Computed values

WS2 in P63/mmc
functional: PBE+D3(BJ)
remark: without LO-TO splitting
highest Γ-point phonon frequency: 438 1/cm
observed: highest zone-centre phonon 438.3 cm⁻¹ (powder, 300 K, infrared reflectance)

tetragonal ZrGeO₄ (zirconium orthogermanate) in #123
functional: GGA-PBE
remark: without LO-TO splitting
highest Γ-point phonon frequency: 654 1/cm
observed: ZrGeO4 (I41/a): highest zone-centre phonon 802 cm⁻¹ (powder, Raman spectroscopy)